9R perovskite barium metasilicate, +1.5% biaxial strain parallel to (0001) by HSE03 => calculated minimum direct energy gap 4.977 eV
Mg1 O5 Zn4 (space group Immm) by HSE06 => calculated minimum direct energy gap 3.089 eV [measured: Zn0.8Mg0.2O (alloy, Fm-3m): smallest direct gap = 4.73 eV (film, abstract says band gap)]